Calculated properties

formula; space group; method; volume [Å³/atom]; lab value
NOW; P21/c; r²SCAN; 10; -
AgF4Lu; I4/mcm; r²SCAN; 14; -
BeCsF3; Pnma; r2SCAN+rVV10; 17; volume 18.54 Å³/atom (diffraction)
AgBiCs2I6; I4/m; r2SCAN+rVV10; 43; -
nisbite (NiSb2); -; r²SCAN; 21; volume 19.00 Å³/atom (diffraction)
CaMn2Al2; I4/mmm; r²SCAN; 20; -
LuAgSe2; P-3m1; r²SCAN; 23; -
BrCsF6; R-3; r2SCAN+rVV10; 17; volume 17.48 Å³/atom (diffraction)
AgCuB2Se4; I-4; HSEsol; 18; -
AuC4CuRb2; P-3m1; r²SCAN; 32; -
CaCoH5Sr; Imm2; r²SCAN; 12; -
ordered GeSe0.5S1.5; I-42d; HSEsol; 48; -